Compound  Symmetry  Case  measured  Functional  Remark  Highest zone-center phonon frequency [cm⁻¹]
Rb2NaKH4  Cmmm  -  -  DFT (LDA)  without LO-TO splitting  877
4H-Ge  P6_3/mmc  -0.8% [11-20] uniaxial strain  unstrained Ge (diamond cubic, Fd-3m): highest zone-centre phonon = 300.5 cm⁻¹ (300 K, micro-Raman spectroscopy)  DFT (LDA)  without LO-TO splitting  291
SnGe  P3m1  at 1.5 GPa  -  PET-OMat-S (machine-learned potential)  without LO-TO splitting  232
CuGaCl4  I-4  biaxially strained by -2% in the (001) plane  -  DFT-r2SCAN  without LO-TO splitting  356
AuCd5  P-62m  -  -  DFT-r2SCAN  without LO-TO splitting  150
HgZn3STe3  Amm2  -  -  MACE-MPA-0 (machine-learned potential)  without LO-TO splitting  246
ZrSiC2  Pmn2_1  -  -  PET-OMAD-S (machine-learned potential)  without LO-TO splitting  833
MgBeSn2As4  I-4  -  -  PET-OMAD-S (machine-learned potential)  without LO-TO splitting  494
Cu2Al3  P-3m1  -1% [11-20] uniaxial strain  -  DFT-HSE06  without LO-TO splitting  348
BaBiO2I  I4mm  sheared by +6.75% between the [100] and [001] axes  -  DFT-PBEsol  without LO-TO splitting  398
InVO4-V  -  biaxially strained by -1.5% in the (001) plane  unstrained InVO4 (Cmcm): highest zone-centre phonon = 918 cm⁻¹ (Raman)  DFT-PBEsol  without LO-TO splitting  824
Li2Ga  Cmcm  -2% [010] uniaxial strain  -  DFT-HSE06  without LO-TO splitting  419
Sc2HfCu  P4/mmm  +1% [001] uniaxial strain  -  MACE-MPA-0 (machine-learned potential)  without LO-TO splitting  169
Ba2Ni2In  R-3m  at 4 GPa  -  DFT-PBEsol  without LO-TO splitting  250
Zn4SnGeO8  F-43m  -  -  rigid-ion Morse (force field)  without LO-TO splitting  890
chalcopyrite AgAlSe2  I-42d  -  -  DFT-HSE06  without LO-TO splitting  363
LaSc2H3At6  Cm  using the LaSc2F3At6 cell parameters  -  HSE06+D3(BJ)  without LO-TO splitting  940
Y2ScInN4  P4/mmm  -  -  DFT-r2SCAN  without LO-TO splitting  502
ZnSnTe2  R-3m  -  -  PET-OMAD-S (machine-learned potential)  without LO-TO splitting  138
MnAu5  P-62m  +6.75% shear strain between [0001] and [1-100]  -  PET-OMat-S (machine-learned potential)  without LO-TO splitting  164
Pd2InF8  C2/m  +0.5% [010] uniaxial strain  -  DFT-PBEsol  without LO-TO splitting  582
YPdP  P6_3/mmc  biaxially strained by +1% in the (0001) plane  -  PET-OMat-S (machine-learned potential)  without LO-TO splitting  288
CaSiF6  R-3  -  -  PET-MAD-S 1.6 (machine-learned potential)  without LO-TO splitting  706
MgTiO3  Cmcm  using the MgGeO3 cell parameters  unstrained MgTiO3 (R-3): highest zone-centre phonon = 714 cm⁻¹ (powder, 293 K, Raman spectroscopy)  DFT-r2SCAN  without LO-TO splitting  788